crystal & space group & system & experiment & method & result \\
\hline
Co$_8$B$_3$C & P422 & - & - & DFT-PBEsol & length of lattice vector a 4.863 Å; unit-cell parameter c 4.218 Å; D$_{calc}$ 8.589 g/cc; average nearest-neighbor distance ⟨d$_{NN}$⟩ 2.078 Å \\
Ga$_3$NPSb & P1 & - & - & DFT-PBEsol & length of lattice vector a 3.743 Å; b-axis length 5.335 Å; unit-cell parameter c 6.549 Å; D$_{calc}$ 5.492 g/cc; average nearest-neighbor distance ⟨d$_{NN}$⟩ 2.151 Å; mean bond length at the Sb site for 4-fold coordination 2.603 Å \\
calcium metaniobate & C2/m & - & CaNb2O6 (Pbcn): density = 4.72 g/cm³ & DFT-r2SCAN & length of lattice vector a 9.993 Å; b-axis length 3.816 Å; unit-cell parameter c 7.229 Å; D$_{calc}$ 4.310 g/cc; average nearest-neighbor distance ⟨d$_{NN}$⟩ 1.914 Å; lattice angle β of the conventional cell 115.9 degrees \\
tellurium & P3$_1$21 & - & a = 4.457, c = 5.929 Å (selenium type, hexagonal), density = 6.24 g/cm³ (hexagonal-rhombohedral, metallic) & DFT-r2SCAN & length of lattice vector a 4.603 Å; unit-cell parameter c 5.914 Å; D$_{calc}$ 5.859 g/cc; average nearest-neighbor distance ⟨d$_{NN}$⟩ 2.834 Å; minimum first-shell distance around Te 2.834 Å; longest center-to-vertex distance in the Te coordination polyhedron 2.834 Å \\
t-zirconium dioxide & - & - & a = 3.599, c = 5.159 Å (powder X-ray diffraction), density = 6.1 g/cm³ (tetragonal, theoretical density) & DFT-r2SCAN & length of lattice vector a 3.603 Å; unit-cell parameter c 5.225 Å; D$_{calc}$ 6.032 g/cc; average nearest-neighbor distance ⟨d$_{NN}$⟩ 2.077 Å; minimum first-shell distance around Zr 2.077 Å; longest center-to-vertex distance in the Zr coordination polyhedron 2.077 Å \\
Zn$_2$HgMgTe$_4$ & P3m1 & - & - & DFT-HSE06 & length of lattice vector a 4.464 Å; unit-cell parameter c 14.72 Å; D$_{calc}$ 5.661 g/cc; average nearest-neighbor distance ⟨d$_{NN}$⟩ 2.707 Å; minimum first-shell distance around Te 2.666 Å; longest center-to-vertex distance in the Te coordination polyhedron 2.819 Å \\
Cd$_4$BeTe$_5$ & I$\bar{4}$ & - & - & DFT-r2SCAN & length of lattice vector a 10.04 Å; unit-cell parameter c 6.389 Å; D$_{calc}$ 5.651 g/cc; average nearest-neighbor distance ⟨d$_{NN}$⟩ 2.650 Å; mean bond length at the Cd site for 4-fold coordination 2.836 Å \\
Hg$_6$SeTe$_5$ & P$\bar{4}$m2 & - & - & DFT-PBEsol & length of lattice vector a 4.577 Å; unit-cell parameter c 19.21 Å; D$_{calc}$ 7.924 g/cc; average nearest-neighbor distance ⟨d$_{NN}$⟩ 2.783 Å \\
bismuth sulfobromide & P2$_1$/m & +1.6% biaxial strain in the (100) plane & unstrained BiSBr (Pnma): density = 6.83 g/cm³ (298 K, X-ray) & HSE06+D3 & length of lattice vector a 6.030 Å; b-axis length 4.158 Å; unit-cell parameter c 7.494 Å; D$_{calc}$ 5.673 g/cc; average nearest-neighbor distance ⟨d$_{NN}$⟩ 2.731 Å; minimum first-shell distance around S 2.591 Å \\
Cd$_2$Zn$_2$Se$_3$Te & Pm & - & - & DFT-PBEsol & length of lattice vector a 6.975 Å; b-axis length 4.194 Å; unit-cell parameter c 7.256 Å; D$_{calc}$ 5.634 g/cc; average nearest-neighbor distance ⟨d$_{NN}$⟩ 2.534 Å; lattice angle β of the conventional cell 90.03 degrees \\
rock-salt SrO & Fm-3m & -2.4% uniaxial strain along [111] & unstrained SrO (cubic, Fm-3m): density = 5.1 g/cm³ (298 K); unstrained SrO (rocksalt, Fm-3m): a = 5.16 Å (298 K) & DFT-r2SCAN & length of lattice vector a 5.141 Å; D$_{calc}$ 5.068 g/cc; average nearest-neighbor distance ⟨d$_{NN}$⟩ 2.571 Å; minimum first-shell distance around O 2.571 Å; longest center-to-vertex distance in the O coordination polyhedron 2.571 Å; average transverse strain 0.640 % \\
PbK$_2$SeTe & P2$_1$/m & - & - & DFT-r2SCAN & length of lattice vector a 9.396 Å; b-axis length 4.578 Å; unit-cell parameter c 9.853 Å; D$_{calc}$ 3.952 g/cc; average nearest-neighbor distance ⟨d$_{NN}$⟩ 2.991 Å; lattice angle β of the conventional cell 102.7 degrees \\
Pt$_5$Se$_6$Te$_4$ & P3m1 & at 2 GPa & - & r2SCAN+D3(BJ) & length of lattice vector a 3.864 Å; unit-cell parameter c 24.72 Å; D$_{calc}$ 10.18 g/cc; average nearest-neighbor distance ⟨d$_{NN}$⟩ 2.577 Å; minimum first-shell distance around Se 2.544 Å; longest center-to-vertex distance in the Se coordination polyhedron 2.566 Å \\
Nb$_4$SiC$_2$P & P$\bar{6}$m2 & - & - & DFT-r2SCAN & length of lattice vector a 3.280 Å; unit-cell parameter c 11.85 Å; D$_{calc}$ 6.838 g/cc; average nearest-neighbor distance ⟨d$_{NN}$⟩ 2.320 Å \\
Al$_4$Ir$_5$Ge & P4/mmm & +1% uniaxial strain along [110] & - & DFT-PBEsol & length of lattice vector a 2.951 Å; D$_{calc}$ 13.90 g/cc; average nearest-neighbor distance ⟨d$_{NN}$⟩ 2.591 Å; minimum first-shell distance around Al 2.572 Å; longest center-to-vertex distance in the Al coordination polyhedron 3.236 Å \\
PtRhWV & Pmmm & - & - & DFT-r2SCAN & length of lattice vector a 3.793 Å; b-axis length 3.849 Å; unit-cell parameter c 3.916 Å; D$_{calc}$ 15.47 g/cc; average nearest-neighbor distance ⟨d$_{NN}$⟩ 2.702 Å; minimum first-shell distance around Pt 2.702 Å \\
Nb4Ni & Fmmm & at 8 GPa & - & DFT-r2SCAN & length of lattice vector a 3.371 Å; b-axis length 4.256 Å; unit-cell parameter c 22.04 Å; D$_{calc}$ 9.040 g/cc; average nearest-neighbor distance ⟨d$_{NN}$⟩ 2.618 Å; minimum first-shell distance around Ni 2.554 Å \\
CdScLaMg & F$\bar{4}$3m & - & - & DFT-r2SCAN & length of lattice vector a 7.535 Å; D$_{calc}$ 4.978 g/cc; average nearest-neighbor distance ⟨d$_{NN}$⟩ 3.263 Å \\
AlPtY$_2$ & Amm2 & - & - & DFT-r2SCAN & length of lattice vector a 4.340 Å; b-axis length 3.926 Å; unit-cell parameter c 11.01 Å; D$_{calc}$ 7.081 g/cc; average nearest-neighbor distance ⟨d$_{NN}$⟩ 2.848 Å; mean bond length at the Al site for 2-fold coordination 2.655 Å \\
Zn$_3$HgSe$_2$Te$_2$ & P3m1 & - & - & DFT-r2SCAN & length of lattice vector a 4.231 Å; unit-cell parameter c 14.05 Å; D$_{calc}$ 6.175 g/cc; average nearest-neighbor distance ⟨d$_{NN}$⟩ 2.564 Å; minimum first-shell distance around Te 2.616 Å; longest center-to-vertex distance in the Te coordination polyhedron 2.769 Å \\
Al2O3 & R3m & - & Al2O3 (hexagonal close-packed oxygen (corundum), R-3c): density = 3.96 g/cm³ & DFT-HSE06 & length of lattice vector a 3.002 Å; unit-cell parameter c 17.32 Å; D$_{calc}$ 3.760 g/cc; average nearest-neighbor distance ⟨d$_{NN}$⟩ 1.863 Å; minimum first-shell distance around O 1.733 Å; longest center-to-vertex distance in the O coordination polyhedron 1.984 Å \\
Al$_2$ScYN$_4$ & P2/m & - & - & DFT-r2SCAN & length of lattice vector a 5.352 Å; b-axis length 3.123 Å; unit-cell parameter c 5.409 Å; D$_{calc}$ 4.754 g/cc; average nearest-neighbor distance ⟨d$_{NN}$⟩ 2.147 Å; lattice angle β of the conventional cell 109.6 degrees \\
SnGeSeTe & P2$_1$/m & +2% uniaxial strain along [010] & - & r2SCAN+rVV10 & length of lattice vector a 4.745 Å; b-axis length 4.177 Å; unit-cell parameter c 11.41 Å; D$_{calc}$ 5.842 g/cc; average nearest-neighbor distance ⟨d$_{NN}$⟩ 2.699 Å; minimum first-shell distance around Te 2.780 Å \\
Al$_2$InNAs$_2$ & I$\bar{4}$m2 & +2% biaxial strain in the (001) plane & - & DFT-r2SCAN & length of lattice vector a 3.899 Å; unit-cell parameter c 15.30 Å; D$_{calc}$ 4.749 g/cc; average nearest-neighbor distance ⟨d$_{NN}$⟩ 2.274 Å; minimum first-shell distance around In 2.569 Å; longest center-to-vertex distance in the In coordination polyhedron 2.569 Å \\
Ir$_7$NiTa$_4$ & C2/m & - & - & DFT-r2SCAN & length of lattice vector a 7.871 Å; b-axis length 7.608 Å; unit-cell parameter c 6.316 Å; D$_{calc}$ 19.66 g/cc; average nearest-neighbor distance ⟨d$_{NN}$⟩ 2.690 Å; lattice angle β of the conventional cell 108.1 degrees \\
Ti2Sn & P63/mmc & - & a = 4.653, c = 5.7 Å (Ni2In type) & DFT-r2SCAN & length of lattice vector a 4.730 Å; unit-cell parameter c 5.621 Å; D$_{calc}$ 6.540 g/cc; average nearest-neighbor distance ⟨d$_{NN}$⟩ 2.757 Å \\
B$_3$NP$_2$ & Imm2 & - & - & DFT-r2SCAN & length of lattice vector a 3.009 Å; b-axis length 9.035 Å; unit-cell parameter c 4.244 Å; D$_{calc}$ 3.119 g/cc; average nearest-neighbor distance ⟨d$_{NN}$⟩ 1.724 Å; minimum first-shell distance around B 1.584 Å \\
delta-SnAu & P6$_3$/mmc & +2.4% biaxial strain in the (0001) plane & unstrained SnAu (NiAs type, P63/mmc): a = 4.322, c = 5.523 Å (298 K), density = 11.6 g/cm³ & DFT-r2SCAN & length of lattice vector a 4.463 Å; unit-cell parameter c 5.507 Å; D$_{calc}$ 11.04 g/cc; average nearest-neighbor distance ⟨d$_{NN}$⟩ 2.837 Å; minimum first-shell distance around Au 2.754 Å; longest center-to-vertex distance in the Au coordination polyhedron 2.921 Å \\
In$_2$AuPd & P$\bar{3}$m1 & +1.5% biaxial strain in the (0001) plane & - & DFT-r2SCAN & length of lattice vector a 4.293 Å; unit-cell parameter c 5.430 Å; D$_{calc}$ 10.21 g/cc; average nearest-neighbor distance ⟨d$_{NN}$⟩ 2.748 Å; minimum first-shell distance around In 2.780 Å; longest center-to-vertex distance in the In coordination polyhedron 2.875 Å \\
Sc$_3$BSn & Pm$\bar{3}$m & - & a = 4.571 Å (antiperovskite) & DFT-PBEsol & length of lattice vector a 4.605 Å; D$_{calc}$ 4.497 g/cc; average nearest-neighbor distance ⟨d$_{NN}$⟩ 2.493 Å; mean bond length at the Sn site for 12-fold coordination 3.256 Å \\
PtSeSO$_8$ & Cm & -1.6% biaxial strain in the (010) plane & - & r2SCAN+D3(BJ) & length of lattice vector a 9.608 Å; b-axis length 6.892 Å; unit-cell parameter c 4.579 Å; D$_{calc}$ 4.845 g/cc; average nearest-neighbor distance ⟨d$_{NN}$⟩ 1.606 Å; minimum first-shell distance around O 1.415 Å \\
In$_3$Co$_2$Mn & P4/mmm & - & - & DFT-PBEsol & length of lattice vector a 3.017 Å; unit-cell parameter c 10.01 Å; D$_{calc}$ 9.426 g/cc; average nearest-neighbor distance ⟨d$_{NN}$⟩ 2.685 Å; mean bond length at the In site for 8-fold coordination 2.710 Å \\